Task: estimate the r²SCAN+rVV10 result for orthorhombic Pb3O4 (Pbam).
Answer: volume 16.5 Å^3/atom
Experiment gives Pb3O4 (P42/mbc) a volume of 18.20 Å³/atom (293 K, diffraction).

Q: What does PBEsol+DMFT give for Ti2O (Cmcm)?
A: The calculated band gap is 0.00 eV.